Simulation summary

AsTeBr (C2/m) | r2SCAN+rVV10 | formation energy: -0.23 eV atom⁻¹
ScCuAsCl (P-3m1) | r²SCAN | mass density: 4.46 g/cm3 | formation energy ΔEcp relative to the most competing phases: 39 meV/atom | atomization energy per atom: 4.33 eV atom⁻¹
ZnICl (I212121) | r²SCAN | net spin moment: 0.00 μB/atom
SrCu2GeS4 (P3221) | HSE06 | average volume per atom: 21.0 Å3/atom [measured: SrCu2GeS4 (P32): volume 20.81 Å³/atom (diffraction)]
MgTaCO (P4/nmm) | r2SCAN+rVV10, from the Fermi surface | mean free-carrier plasma frequency ωpl: 5.14 eV
LiYRhSb (F-43m) | r²SCAN | net spin moment: 0.00 μB/atom
Hf2TlC (P63/mmc) | r²SCAN | room-temperature resistivity: 12.2 μΩ·cm
KIrTe2 (P-3m1) | r2SCAN+rVV10 | mass density: 7.28 g/cm3 | formation energy ΔEcp relative to the most competing phases: 22 meV/atom | atomization energy per atom: 4.02 eV atom⁻¹
Re4Pt3 (P4/mmm) | r²SCAN | net spin moment: 0.00 μB/atom
LiRu2Rh2 (R-3m) | PBEsol | line resistivity at 8 nm linewidth and 300 K (square cross-section): 10.0 μΩ·cm
TeO2 (I41/a) | DD-r2SCANH with spin-orbit coupling | bandgap difference (lowest direct − fundamental, DD-r2SCANH): 0.13 eV
Ag4TeSeS6 (Cm) | PBEsol | formation energy: 0.01 eV atom⁻¹
BaHgGe (P63/mmc) | r²SCAN | formation energy: -0.62 eV atom⁻¹
NaSc(CN2)2 (P2/m) | r2SCAN, of the electrons alone | birefringence: 0.790 | optical refractive index: 2.051
Lu2RhIn8 (P4/mmm) | r²SCAN | average volume per atom: 22.8 Å3/atom
1T-TiTe2 (P-3m1) | r2SCAN+D4 | average volume per atom: 27.7 Å3/atom [measured: volume 26.76 Å³/atom (diffraction)]